First-principles data

Q: What does MACE-MPA-0+D3(BJ) (machine-learned potential) give for hexagonal arsenic pentachloride (P6₃/mmc)?
A: The mean atomic volume is 27.5 Å³ per atom.

Task: estimate the r²SCAN result for YAl12 (Fm-3m).
Answer: mean atomic volume 24.7 Å³ per atom

Q: What does PBEsol give for monoclinic ordered BaSi₀.₂₅Ge₀.₇₅ (Cm) (uniaxial strain ∥ [010]: +0.8%)?
A: The mean atomic volume is 31.3 Å³ per atom.

Task: estimate the r²SCAN result for tetragonal In₅N₃As₂ (I4/mmm).
Answer: mean atomic volume 17.6 Å³ per atom

Q: What does MACE-MPA-0 (machine-learned potential) give for orthorhombic LaRuC₂ (Cmcm)?
A: The mean atomic volume is 14.5 Å³ per atom.

Task: estimate the HSEsol result for SrHgIn3 (I4mm).
Answer: mean atomic volume 27.0 Å³ per atom

Q: What does PBEsol give for monoclinic Y₂InGaAl₃P₇ (Cm)?
A: The mean atomic volume is 23.5 Å³ per atom.

Q: What does r²SCAN give for trigonal Mo₃Co₂NiSi₃ (P3m1) (uniaxial strain ∥ [1-100]: -2%)?
A: The mean atomic volume is 14.1 Å³ per atom.

Q: What does EAM (force field) give for Fe4Pt3Pd (Pmmm)?
A: The mean atomic volume is 12.9 Å³ per atom.

Task: estimate the rev-vdW-DF2 result for cubic arsenic monosulfide (Fm-3m) (at a pressure of 4.5 GPa).
Answer: mean atomic volume 18.2 Å³ per atom
In experiments on AsS (P21/c) at ambient pressure, the volume is 24.90 Å³/atom (296 K, diffraction).

Q: What does r²SCAN give for trigonal Pt₃Ir₂Co₅ (P3m1) (ε_biax = +2.25% in the (0001) plane)?
A: The mean atomic volume is 13.5 Å³ per atom.

Task: estimate the r²SCAN result for rhombohedral Cd₂HfTiO₆ (R3) (uniaxial strain ∥ [0001]: -3%).
Answer: mean atomic volume 12.3 Å³ per atom